Band gap: calculated and measured

full-Heusler LiPd2Ge
- measured: 0 eV (a metal, no gap)
- calculated, PBE: 0.00 eV
- calculated, LDA: 0.00 eV
- calculated, r2SCAN: 0.00 eV

chalcopyrite CuGaTe2
- measured: 1.23 eV (chalcopyrite)
- measured: 1.18 eV (chalcopyrite)
- calculated, GW (G₀W₀@PBE): 0.97 eV
- calculated, PBE: 0.18 eV
- calculated, LDA: 0.38 eV

Ca2Pb (Pnma)
- measured: 0.46 eV (PbCl2 type)
- calculated, PBE: 0.00 eV
- calculated, HSE06: 0.37 eV
- calculated, PBEsol: 0.00 eV

β-LiGaO2
- measured: 5.6 eV (powder, optical band gap)
- measured: 5.2 eV
- calculated, PBE0: 5.81 eV
- calculated, PBEsol: 3.26 eV
- calculated, LDA: 3.34 eV

La7Rh3 (P63mc)
- measured: 0 eV (D10_2, a metal, no gap)
- calculated, PBE: 0.00 eV
- calculated, PBEsol: 0.00 eV
- calculated, LDA: 0.00 eV

SrFe2P2 (I4/mmm)
- measured: 0 eV (a metal, no gap)
- calculated, r2SCAN: 0.00 eV
- calculated, PBEsol: 0.00 eV
- calculated, HSE06: 0.00 eV

wurtzite-derived Zn2PN3
- measured: 3.7 eV (powder, diffuse reflectance)
- calculated, LDA: 2.95 eV
- calculated, GW (G₀W₀@r2SCAN): 4.42 eV
- calculated, HSE06: 4.17 eV

Sb2S3 (Pnma)
- measured: 1.7 eV (orthorhombic stibnite, single crystal, optical absorption)
- measured: 1.62 eV
- measured: 1.78 eV (direct)
- measured: 1.72 eV (stibnite)
- calculated, LDA: 1.08 eV
- calculated, HSE06: 1.72 eV
- calculated, PBE0: 2.45 eV